Calculated properties

crystal	space group	case	lab value	method	remark	result
hexagonal PbZnNb4C2	P-6m2	-	-	MACE-MPA-0 (machine-learned potential)	-	B_0 138 GPa
hexagonal Hf3Ge3N8	P-6	-	-	r²SCAN	-	calculated density 7.043 g/cm³; average nearest-neighbor distance 1.902 Å; lattice parameter a 8.510 Å; lattice parameter c 3.254 Å; Hf-site bond length averaged over the 4 nearest neighbours 2.022 Å
orthorhombic FeSeO4	Cmcm	-	-	r²SCAN	not the ground state; doubtful: it includes the strain energy of another functional's geometry	ΔE_f -0.9 eV per atom
ReTaS4	-	two-dimensional (2D) nanosheet	-	GGA-PBEsol	-	average nearest-neighbor distance 2.393 Å; thickness t measured between outermost atomic centres 3.183 Å; lattice parameter a 3.171 Å; unit-cell edge length b 5.489 Å; Re-site bond length averaged over the 6 nearest neighbours 2.388 Å
orthorhombic PtHfS2Se2	Imm2	-	-	MACE-MPA-0 (machine-learned potential)	without LO-TO splitting	top zone-centre optical mode 327 cm-1
Sn2GeSi3N8	Pm	+1.2% uniaxial strain along [001]	-	SevenNet-0 (machine-learned potential)	-	elastic strain energy 0.809 meV atom⁻¹; applied uniaxial stress (σ > 0 for tension) 1.750 GPa
tetragonal Al4Ti3Nb	P4/mmm	-	-	SCAN	-	DOS within ~0.2 eV of E_F 0.608 states/eV per atom
trigonal Ir2CoSi6	P-3m1	-	-	GGA-PBE	-	volume per atom 15 Å3/atom
tetragonal MnO2	P42nm	under uniaxial strain of -0.5% in the [110] direction	unstrained MnO2 (rutile, P42/mnm): ordered moment 2.34 μB (for Mn, neutron scattering)	mBJ	-	largest atomic spin magnetic moment 2.520 Bohr magnetons
10H-ZnS	P63mc	pressure: 1.5 GPa	ZnS (sphalerite, F-43m) at ambient pressure: band gap 3.6 eV	PBEsol0	-	computed band gap 3.9 eV
tetragonal ordered PbS0.8Se0.2	I4/mmm	pressure: 3 GPa	-	GGA-PBE	-	volume per atom 26 Å3/atom
tetragonal BaCsClBr2	P4/mmm	keeping the CsPbClBr2 lattice	-	GGA-PBE	-	B_0 31 GPa
monoclinic Fe2PbLiF9	C2/c	-	-	r²SCAN	-	net magnetization 0.0 μB/atom
InS	-	sheet	-	GGA-PBEsol	-	lattice parameter a 3.845 Å; average nearest-neighbor distance 2.518 Å; thickness t measured between outermost atomic centres 5.157 Å; smallest first-neighbour distance of sulfur 2.518 Å; first-shell S bond distance (max.) 2.518 Å
monoclinic AgW3	P2/m	under uniaxial strain of -2% in the [010] direction	-	GGA-PBE	-	volume per atom 16 Å3/atom
cubic LaAlO3	Pm-3m	-	-	vdW-DF	-	electron effective mass m* 0.74 m_0
orthorhombic ZrSi3O8	Fmm2	-	-	MACE-MPA-0 (machine-learned potential)	-	ΔE_f -3.0 eV per atom
rhombohedral AsI3	R-3	-	-	LAK	-	harmonic mean of the directional hole effective masses 1.635 m_0
tetragonal AuMn2Ge	P4/mmm	-	-	GGA-PBE	-	DOS within ~0.4 eV of E_F 0.766 states/eV per atom; largest atomic spin magnetic moment 3.553 Bohr magnetons
EuB2O4	Pbcn	-	a = 12.063 Å (powder XRD, on the paper's own axes)	PBE+U	-	lattice parameter a 12.12 Å; unit-cell edge length b 4.389 Å; lattice parameter c 6.761 Å
ScTaO2	Pnnm	-	-	GGA-PBEsol	-	volume per atom 11 Å3/atom
LiAgCO3	P1	P1 order with 50% unlike pairs	-	HSE06@PBE	-	computed band gap 3.1 eV
cubic AuPdLi2	Fm-3m	-	-	DFT-LDA	-	computed band gap 0.0 eV
monoclinic ordered AgSbS1.5Te1.5	Cm	-	-	vdW-DF2	doubtful	DOS within ~0.2 eV of E_F 0.385 states/eV per atom